DFT results

C6Br4O6Ru2 in C2/m, at 2 GPa by HSE06+D3 → mean atomic volume 17.8 A^3/atom
rock salt zinc oxide, [001] axis strained uniaxially by +0.75% by LDA+U → mean atomic volume 8.8 A^3/atom; vs experimental value: unstrained ZnO (P63mc): volume = 11.80 Å³/atom (diffraction)